DFT results

Formula  Space group  Case  Theory  Remark  Result  experiment
hexagonal GdH3O3  -  under biaxial strain of -1% in the (0001) plane  GGA-PBE  -  unit-cell parameter a 6.351 Å; c-axis lattice parameter 3.648 Å; density 5.429 g/cm³; mean nearest-neighbour distance 1.187 Å; shortest bond length from Gd to its first coordination sphere 2.470 Å; distance from Gd to its farthest first-shell neighbor 2.821 Å  unstrained GdH3O3 (P63/m): a = 6.345, c = 3.63 Å, density = 5.56 g/cm³
SnAlS2F  P4/mmm, no. 123  -  GGA-PBEsol  -  density 4.544 g/cm³; mean nearest-neighbour distance 2.293 Å; unit-cell parameter a 4.752 Å; c-axis lattice parameter 3.703 Å; avg. NN distance at the Sn site (22 neighbors) 3.438 Å  -
PbGeO4  Cmmm  -  SevenNet-0 (machine-learned potential)  -  bulk modulus B 142 GPa  -
Hg3Zn2Se2Te3  R3m, no. 160  uniaxial strain ∥ [11-20]: +2.4%  GGA-PBE  -  c-axis lattice parameter 54.55 Å; density 6.688 g/cm³; mean nearest-neighbour distance 2.670 Å; shortest bond length from Se to its first coordination sphere 2.483 Å; distance from Se to its farthest first-shell neighbor 2.743 Å; mean lateral strain ε_lat -0.773 %  -
Au4CoAgSn6  P3m1, no. 156  -  PET-OMat-S (machine-learned potential)  without LO-TO splitting  maximum zone-center phonon frequency (no LO-TO splitting) 219 cm⁻¹  -
zinc blende indium(III) phosphide  F-43m, no. 216  -  HSE06@PBE  -  computed E_gap 1.1 eV  band gap = 1.35 eV (300 K)
hcp iron  -  -  TPSS  doubtful: it includes the strain energy of another functional's geometry  energy relative to bcc 251.8 meV per atom  -
β-Fe2PO5  -  [110] axis strained by +1%, remaining dimensions unchanged  r2SCAN meta-GGA  -  mean density of states in a window of roughly ±0.4 eV centred on EF 0.140 states/eV per atom; maximum local spin moment 3.904 μB; strain energy per atom 0.847 meV per atom; longitudinal stress in uniaxial tension (+) or compression (−) 2.918 GPa  unstrained Fe2PO5 (Pnma): ordered moment = 4.22 μB (for Fe, the larger of two iron sites, at 12.1 K)
MgCdIn4O8  F-43m, no. 216  at the lattice parameters of MgCdGa4O8  HSE06@PBE  -  computed E_gap 3.7 eV  -
silver aluminum disulfide  P3m1, no. 156  uniaxial strain ∥ [1-100]: +1%  PBE+D3(BJ)  -  electron band mass 0.20 m₀  -
Mg3SSeTe  P3m1, no. 156  -  r2SCAN meta-GGA  -  computed minimum direct band gap 2.018 eV  -
Sr2MnS4  I4/mmm, no. 139  under biaxial strain of +1.2% in the (001) plane  PET-OMat-S (machine-learned potential)  -  average volume per atom 23 Å³ per atom  -
CaZn3S4  Amm2, no. 38  -  GGA-PBE  -  static dielectric constant κ 9  -
Ge4NH4Br  -  2D slab  GGA-PBE  doubtful  electron affinity χ 3.1 eV  -
Y2Sc2InN5  I4/mmm, no. 139  -  PET-MAD-S 1.6 (machine-learned potential)  -  average volume per atom 13 Å³ per atom  -
K2TaNbO6  R3m, no. 160  -  GGA-PBEsol  -  electron band mass 0.46 m₀  -
Cs5Sr2As3  I4/mmm  -  WC  -  computed minimum direct band gap 0.380 eV  -
ordered Ga0.625Al0.375N  P3m1, no. 156  -  GGA-PBE  -  static dielectric constant κ 10  -
B2 AuZn  Pm-3m  at 4 GPa  GGA-PBEsol  -  computed E_gap 0.0 eV  AuZn (CsCl type, Pm-3m) at ambient pressure: band gap = 0 eV (a metal, no gap)
GeSi4C  P3m1  -  PET-OMAD-S (machine-learned potential)  -  formation energy 0.3 eV/atom  -
Hg6ZnSeTe6  R3m, no. 160  uniaxial strain ∥ [0001]: +2%  GGA-PBEsol  -  unit-cell parameter a 4.500 Å; c-axis lattice parameter 79.27 Å; density 7.573 g/cm³; mean nearest-neighbour distance 2.768 Å; shortest bond length from Zn to its first coordination sphere 2.652 Å; distance from Zn to its farthest first-shell neighbor 2.664 Å  -
Pd2Co3  R-3m, no. 166  -  EAM (force field)  -  C44 55.00 GPa  -
BFN  I4/mmm, no. 139  -  WC  -  average volume per atom 13 Å³ per atom  -
Pb3Ta2O8  C2, no. 5  -  HSE06 hybrid DFT  -  computed minimum direct band gap 4.315 eV  -
BaPbAsI  Pmm2, no. 25  -  rev-vdW-DF2  doubtful: the gap is so narrow that the bands may be crossed or inverted  computed minimum direct band gap 0.765 eV  -
YCo3B2  P6/mmm, no. 191  +3% biaxial strain parallel to (0001), zero out-of-plane strain  PET-OMat-S (machine-learned potential)  -  strain energy per atom 23.74 meV per atom; average in-plane stress (tensile positive) 10.89 GPa  -
TiVGe2Si2  F222, no. 22  -  GGA-PBEsol  -  average volume per atom 14 Å³ per atom  -
Na2CdFeF7  Imma  -  r2SCAN meta-GGA  -  total magnetic moment per atom 0.0 μ_B/atom  -
1T-tin(IV) selenide  P-3m1, no. 164  under biaxial strain of -1% in the (0001) plane  PET-OMat-S+D3(BJ) (machine-learned potential)  -  lowest optical phonon frequency at Γ (imaginary shown as negative) 116.5 cm⁻¹  -
Hf2ZrSiO8  I-4m2  on the lattice of Hf2TiSiO8  RPBE  -  electron band mass 0.70 m₀  -
hafnium orthosilicate  P2, no. 3  -  r2SCAN meta-GGA  doubtful  orientationally averaged effective hole mass (harmonic average) 3.027 m₀  -
NiTa2O6  P-1  +2% biaxial strain in the (001) plane, other dimensions held  GGA-PBEsol  doubtful: the result may have an error that comes from the set-up or the analysis  electron band mass 4.61 m₀  -